Calculated properties

crystal	symmetry	system	experimental value	method	result
orthorhombic V3Co4Ge2Si2	Immm, no. 71	-	-	DFT-r2SCAN	crystallographic density Dx 7.237 g/cm^3; average nearest-neighbour interatomic distance 2.336 Å; a-axis lattice constant 3.595 Å; unit-cell edge length b 6.317 Å; c 11.92 Å; d_avg (V site to first-shell neighbours) 2.644 Å
monoclinic intermetallic Ta2NbRe4	C2/m, no. 12	-	-	DFT-r2SCAN	crystallographic density Dx 17.80 g/cm^3; average nearest-neighbour interatomic distance 2.731 Å; a-axis lattice constant 9.561 Å; unit-cell edge length b 4.459 Å; c 5.280 Å; interaxial angle β in the conventional cell 96.24 deg
cubic intermetallic TaNi	Pm-3m, no. 221	-	-	DFT-r2SCAN	crystallographic density Dx 13.95 g/cm^3; average nearest-neighbour interatomic distance 2.646 Å; a-axis lattice constant 3.056 Å; average of the 8 shortest interatomic distances from the Ni site 2.646 Å
hexagonal nickel germanide (Ni2Ge)	P-62m, no. 189	-	-	DFT-r2SCAN	crystallographic density Dx 8.957 g/cm^3; average nearest-neighbour interatomic distance 2.360 Å; a-axis lattice constant 6.417 Å; c 2.963 Å; d_avg (Ni site to first-shell neighbours) 2.543 Å
tetragonal La	I4/mmm, no. 139	-	La (hexagonal, P63/mmc): density = 6.15 g/cm³	DFT-PBEsol	crystallographic density Dx 6.816 g/cm^3; a-axis lattice constant 3.649 Å; average of the 12 shortest interatomic distances from the La site 3.631 Å
monoclinic Au2Ga2S3Te	C2, no. 5	-	-	DFT-PBEsol	crystallographic density Dx 6.901 g/cm^3; a-axis lattice constant 12.10 Å; unit-cell edge length b 5.734 Å; c 5.920 Å; interaxial angle β in the conventional cell 117.4 deg; average of the 4 shortest interatomic distances from the Au site 2.624 Å
monoclinic Sn2H2Cl4	P21/c, no. 14	-	-	r2SCAN+D3(BJ)	crystallographic density Dx 3.135 g/cm^3; average nearest-neighbour interatomic distance 2.021 Å; a-axis lattice constant 7.565 Å; unit-cell edge length b 6.225 Å; c 8.957 Å; interaxial angle β in the conventional cell 106.7 deg
trigonal Ti2Sn2S5Se3	P3m1, no. 156	-	-	HSE06+D3	crystallographic density Dx 4.472 g/cm^3; average nearest-neighbour interatomic distance 2.518 Å; a-axis lattice constant 3.584 Å; c 24.38 Å; average of the 6 shortest interatomic distances from the Ti site 2.503 Å
tetragonal intermetallic YRh2Al2	I4/mmm, no. 139	-	-	DFT-r2SCAN	crystallographic density Dx 6.553 g/cm^3; average nearest-neighbour interatomic distance 2.608 Å; a-axis lattice constant 3.943 Å; c 11.36 Å; average of the 5 shortest interatomic distances from the Rh site 2.520 Å
orthorhombic NiPtAgCuRu4	Pmm2, no. 25	-	-	DFT-r2SCAN	crystallographic density Dx 12.62 g/cm^3; average nearest-neighbour interatomic distance 2.644 Å; a-axis lattice constant 3.758 Å; unit-cell edge length b 3.803 Å; c 7.638 Å; average of the 12 shortest interatomic distances from the Ru site 2.690 Å
monoclinic Ti2N2O	C2/m, no. 12	-	-	DFT-r2SCAN	crystallographic density Dx 4.684 g/cm^3; average nearest-neighbour interatomic distance 1.989 Å; a-axis lattice constant 13.15 Å; unit-cell edge length b 3.022 Å; c 7.610 Å; interaxial angle β in the conventional cell 100.6 deg
orthorhombic Mg2GaSbN4	Pmc21, no. 26	-	-	DFT-HSE06	crystallographic density Dx 4.770 g/cm^3; average nearest-neighbour interatomic distance 1.967 Å; a-axis lattice constant 6.589 Å; unit-cell edge length b 5.858 Å; c 5.341 Å
rhombohedral intermetallic IrCo2PdGa4	R-3m, no. 166	-	-	DFT-r2SCAN	crystallographic density Dx 10.94 g/cm^3; average nearest-neighbour interatomic distance 2.563 Å; a-axis lattice constant 4.215 Å; c 20.57 Å; average of the 8 shortest interatomic distances from the Pd site 2.588 Å
tetragonal strontium hafnium titanium selenide (Sr2HfTiSe6)	P4mm, no. 99	-	-	DFT-r2SCAN	crystallographic density Dx 5.399 g/cm^3; average nearest-neighbour interatomic distance 2.667 Å; a-axis lattice constant 5.107 Å; c 10.32 Å; average of the 6 shortest interatomic distances from the Ti site 2.552 Å
orthorhombic intermetallic Pd6AuAl2	Fmmm, no. 69	-	-	DFT-r2SCAN	crystallographic density Dx 11.03 g/cm^3; average nearest-neighbour interatomic distance 2.620 Å; a-axis lattice constant 4.150 Å; unit-cell edge length b 10.42 Å; c 12.39 Å; average of the 12 shortest interatomic distances from the Au site 2.746 Å
monoclinic FePS4	C2/m, no. 12	-	-	r2SCAN+rVV10	crystallographic density Dx 3.431 g/cm^3; average nearest-neighbour interatomic distance 2.244 Å; a-axis lattice constant 11.49 Å; unit-cell edge length b 3.219 Å; c 5.711 Å; interaxial angle β in the conventional cell 99.84 deg
alpha-Sr2CrO4	I4/mmm	-	a = 3.819, c = 12.505 Å (powder XRD)	DFT-r2SCAN	crystallographic density Dx 5.336 g/cm^3; average nearest-neighbour interatomic distance 2.091 Å; a-axis lattice constant 3.785 Å; c 12.65 Å; average of the 6 shortest interatomic distances from the Cr site 1.923 Å
tetragonal intermetallic LaIr2Zn2	I4/mmm, no. 139	-	-	DFT-r2SCAN	crystallographic density Dx 11.45 g/cm^3; average nearest-neighbour interatomic distance 2.650 Å; a-axis lattice constant 4.184 Å; c 10.83 Å; average of the 5 shortest interatomic distances from the Ir site 2.541 Å
orthorhombic ordered InP0.2Sb0.8	Cmmm, no. 65	-	-	DFT-r2SCAN	crystallographic density Dx 6.572 g/cm^3; average nearest-neighbour interatomic distance 2.973 Å; a-axis lattice constant 5.753 Å; unit-cell edge length b 23.69 Å; c 4.048 Å; average of the 4 shortest interatomic distances from the P site 2.726 Å
rhombohedral strontium osmium rhodium oxide (Sr2OsRhO6)	R-3, no. 148	-	-	DFT-r2SCAN	crystallographic density Dx 7.582 g/cm^3; average nearest-neighbour interatomic distance 2.080 Å; a-axis lattice constant 5.662 Å; c 13.36 Å; average of the 6 shortest interatomic distances from the Os site 1.975 Å
hexagonal zirconium nickel silicide (ZrNi2Si)	P63/mmc, no. 194	-	-	DFT-r2SCAN	crystallographic density Dx 7.158 g/cm^3; average nearest-neighbour interatomic distance 2.445 Å; a-axis lattice constant 3.948 Å; c 8.135 Å; average of the 6 shortest interatomic distances from the Si site 2.371 Å
rhombohedral calcium palladium aluminum germanide (CaPdAlGe)	R3m, no. 160	-	-	DFT-r2SCAN	crystallographic density Dx 4.893 g/cm^3; average nearest-neighbour interatomic distance 2.666 Å; a-axis lattice constant 4.270 Å; c 15.87 Å; average of the 3 shortest interatomic distances from the Al site 2.470 Å
PdCu4In3	P3m1	-	-	DFT-r2SCAN	crystallographic density Dx 8.660 g/cm^3; average nearest-neighbour interatomic distance 2.608 Å; a-axis lattice constant 3.059 Å; c 16.68 Å; average of the 12 shortest interatomic distances from the Pd site 2.817 Å
cubic ordered HgS0.25Te0.75	P-43m, no. 215	+1.5% (001) biaxial strain	-	DFT-r2SCAN	crystallographic density Dx 7.577 g/cm^3; average nearest-neighbour interatomic distance 2.714 Å; minimum first-shell coordination distance d_min of S 2.636 Å; maximum first-shell S–neighbour separation r_max 2.636 Å; strain along the (001) plane normal -2.208 %
Li6AsBi	P-6m2	-	-	DFT-PBEsol	crystallographic density Dx 3.719 g/cm^3; average nearest-neighbour interatomic distance 2.599 Å; a-axis lattice constant 4.553 Å; c 8.095 Å; average of the 11 shortest interatomic distances from the Bi site 2.855 Å
SrCaNi2Al6	Amm2	-	-	DFT-r2SCAN	crystallographic density Dx 3.546 g/cm^3; average nearest-neighbour interatomic distance 2.559 Å; a-axis lattice constant 5.979 Å; unit-cell edge length b 5.980 Å; c 10.66 Å; average of the 5 shortest interatomic distances from the Ni site 2.419 Å
tetragonal CaSiN2	P4/nmm, no. 129	-	-	DFT-HSE06	crystallographic density Dx 3.488 g/cm^3; average nearest-neighbour interatomic distance 1.921 Å; a-axis lattice constant 3.517 Å; c 7.405 Å; average of the 5 shortest interatomic distances from the Si site 1.856 Å
trigonal SnHf2S5Te	P3m1, no. 156	-	-	r2SCAN+D3(BJ)	crystallographic density Dx 6.028 g/cm^3; average nearest-neighbour interatomic distance 2.608 Å; a-axis lattice constant 3.586 Å; c 18.89 Å; average of the 6 shortest interatomic distances from the Hf site 2.637 Å
tetragonal C7Si	P-4m2, no. 115	-	-	DFT-r2SCAN	crystallographic density Dx 3.451 g/cm^3; average nearest-neighbour interatomic distance 1.612 Å; a-axis lattice constant 2.649 Å; c 7.690 Å; average of the 4 shortest interatomic distances from the C site 1.618 Å
cubic platinum sulfide (PtS)	Fm-3m, no. 225	-	PtS (P42/mmc): density = 10.04 g/cm³ (300 K)	DFT-r2SCAN	crystallographic density Dx 11.93 g/cm^3; average nearest-neighbour interatomic distance 2.510 Å; a-axis lattice constant 5.019 Å; shortest distance between platinum and a neighbouring atom 2.510 Å
monoclinic copper zinc zirconium selenide (Cu2ZnZrSe4)	C2, no. 5	-	-	DFT-r2SCAN	crystallographic density Dx 5.382 g/cm^3; average nearest-neighbour interatomic distance 2.447 Å
tetragonal Cs2Ca2PAs	P4mm, no. 99	-	-	DFT-HSE06	crystallographic density Dx 3.452 g/cm^3; average nearest-neighbour interatomic distance 3.195 Å; a-axis lattice constant 5.143 Å; c 8.215 Å; average of the 4 shortest interatomic distances from the Ca site 2.945 Å